Simulation summary

DFT (PBE) gives a 2D sheet of HfSSe (uniaxial strain of +1.6% parallel to the shortest primitive vector) (remark: without LO-TO splitting) a highest-frequency Γ mode without LO–TO splitting of 303 cm⁻¹.
As measured, unstrained BN (hexagonal, P63/mmc) has a highest zone-centre phonon of 1370 cm⁻¹ (Lorentz oscillator parameters from literature infrared data). rev-vdW-DF2 predicts that BN (P-6m2) (+2% biaxial strain in the (0001) plane, other dimensions held) (remark: without LO-TO splitting) has a highest-frequency Γ mode without LO–TO splitting of 1242 cm⁻¹.
GFN1-xTB (tight binding) predicts that PtS (P42/mmc) ((001) biaxial strain, ε = -1%) (remark: doubtful: it relaxed to a cell whose proportions differ from the given one's by over 8%; without LO-TO splitting) has a highest-frequency Γ mode without LO–TO splitting of 368 cm⁻¹.
When SiO2 (P41212) at ambient pressure is measured, the highest zone-centre phonon is 1196 cm⁻¹ (powder, infrared spectroscopy). DFT (PBEsol) gives α-cristobalite SiO2 (P41212) (at 6 gigapascals) (remark: without LO-TO splitting) a highest-frequency Γ mode without LO–TO splitting of 1132 cm⁻¹.
DFT-LDA predicts that Cu2La (P6/mmm) (remark: without LO-TO splitting) has a highest-frequency Γ mode without LO–TO splitting of 199 cm⁻¹.
PET-MAD-S 1.6 (machine-learned potential) predicts that ScTiN2 (Pmmn) (remark: without LO-TO splitting) has a highest-frequency Γ mode without LO–TO splitting of 592 cm⁻¹.
PET-OMat-S (machine-learned potential) gives GaY2N3 (I4/mmm) (remark: without LO-TO splitting) a highest-frequency Γ mode without LO–TO splitting of 694 cm⁻¹.
GFN1-xTB (tight binding) predicts that GaB3N2P2 (Pmm2) (remark: doubtful: it relaxed to a cell whose proportions differ from the given one's by over 8%; without LO-TO splitting) has a highest-frequency Γ mode without LO–TO splitting of 1325 cm⁻¹.
DFT (PBE) predicts that GaScMgC2 (P-4m2) (remark: without LO-TO splitting) has a highest-frequency Γ mode without LO–TO splitting of 503 cm⁻¹.
PET-OMat-S (machine-learned potential) predicts that WRuO5 (Pmma) (remark: without LO-TO splitting) has a highest-frequency Γ mode without LO–TO splitting of 790 cm⁻¹.
PET-OMat-S (machine-learned potential) gives MoZrTi2C4 (C2/m) (remark: without LO-TO splitting) a highest-frequency Γ mode without LO–TO splitting of 696 cm⁻¹.
DFT (PBEsol) predicts that SnHfPb2O6 (I4mm) (remark: without LO-TO splitting) has a highest-frequency Γ mode without LO–TO splitting of 801 cm⁻¹.
DFT (PBEsol) gives TiSn2SiO8 (P-1) (remark: without LO-TO splitting) a highest-frequency Γ mode without LO–TO splitting of 787 cm⁻¹.
PET-OMAD-S+D3(BJ) (machine-learned potential) gives AlAuBr4 (Cmmm) (remark: without LO-TO splitting) a highest-frequency Γ mode without LO–TO splitting of 319 cm⁻¹.
DFT (PBEsol) predicts that NiPtSi (F-43m) (at 2.5 gigapascals) (remark: without LO-TO splitting) has a highest-frequency Γ mode without LO–TO splitting of 287 cm⁻¹.
PET-OMat-S (machine-learned potential) gives BiInAu10 (C2) (remark: without LO-TO splitting) a highest-frequency Γ mode without LO–TO splitting of 134 cm⁻¹.
DFT (PBE) gives a 2D sheet of MoTe2 (under an in-plane biaxial strain of -0.5%) (remark: without LO-TO splitting) a highest-frequency Γ mode without LO–TO splitting of 282 cm⁻¹.
Experiment gives PdK2C2 (P-3m1) a highest zone-centre phonon of 1850 cm⁻¹ (powder, Raman). DFT-LDA gives PdK2C2 (P-3m1) (remark: without LO-TO splitting) a highest-frequency Γ mode without LO–TO splitting of 1864 cm⁻¹.
Experiment gives unstrained GaN (P63mc) a highest zone-centre phonon of 692 cm⁻¹ (300 K, inelastic x-ray scattering). revPBE+D3(BJ) gives wurtzite GaN ((0001) biaxial strain, ε = +2%) (remark: without LO-TO splitting) a highest-frequency Γ mode without LO–TO splitting of 665 cm⁻¹.
PET-OMat-S (machine-learned potential) gives WMoO5 (I4mm) (remark: without LO-TO splitting) a highest-frequency Γ mode without LO–TO splitting of 926 cm⁻¹.
revPBE predicts that BiTlS2 (R-3m) (remark: without LO-TO splitting) has a highest-frequency Γ mode without LO–TO splitting of 230 cm⁻¹.
PET-MAD-S 1.6 (machine-learned potential) predicts that AuMgF3 (Pm-3m) (remark: without LO-TO splitting) has a highest-frequency Γ mode without LO–TO splitting of 525 cm⁻¹.
DFT-LDA gives AgBSn (P63/mmc) (remark: without LO-TO splitting) a highest-frequency Γ mode without LO–TO splitting of 593 cm⁻¹.
vdW-DF predicts that AgO4I (I-42m) ((001) biaxial strain, ε = +1%) (remark: without LO-TO splitting) has a highest-frequency Γ mode without LO–TO splitting of 649 cm⁻¹.
DFT (PBE) predicts that Ni3Cd2Ga (P4/mmm) (remark: without LO-TO splitting) has a highest-frequency Γ mode without LO–TO splitting of 210 cm⁻¹.
DFT (PBE) predicts that ordered CdS0.5Te0.5 (P-4m2) ((110) biaxial strain, ε = +1.5%) (remark: without LO-TO splitting) has a highest-frequency Γ mode without LO–TO splitting of 216 cm⁻¹.
DFT (PBEsol) gives ordered ZnS0.5Se0.5 (P3m1) (under biaxial strain of +4.5% in the (0001) plane, other dimensions fixed) (remark: without LO-TO splitting) a highest-frequency Γ mode without LO–TO splitting of 307 cm⁻¹.
MACE-MPA-0+D3(BJ) (machine-learned potential) predicts that a 2D sheet of MoS2 (under an in-plane biaxial strain of +4%) (remark: without LO-TO splitting) has a highest-frequency Γ mode without LO–TO splitting of 421 cm⁻¹.
PET-OMat-S (machine-learned potential) gives Ti3Nb5C4 (P3m1) (remark: without LO-TO splitting) a highest-frequency Γ mode without LO–TO splitting of 646 cm⁻¹.
MACE-MPA-0 (machine-learned potential) gives Ag4Ni3 (I4/mmm) (remark: without LO-TO splitting) a highest-frequency Γ mode without LO–TO splitting of 213 cm⁻¹.
PET-OMat-S (machine-learned potential) gives CuPdCoFe (Pmmm) (remark: without LO-TO splitting) a highest-frequency Γ mode without LO–TO splitting of 252 cm⁻¹.
DFT (PBEsol) predicts that ordered AlAs0.5Sb0.5 (P3m1) ((0001) biaxial strain, ε = -3%) (remark: without LO-TO splitting) has a highest-frequency Γ mode without LO–TO splitting of 369 cm⁻¹.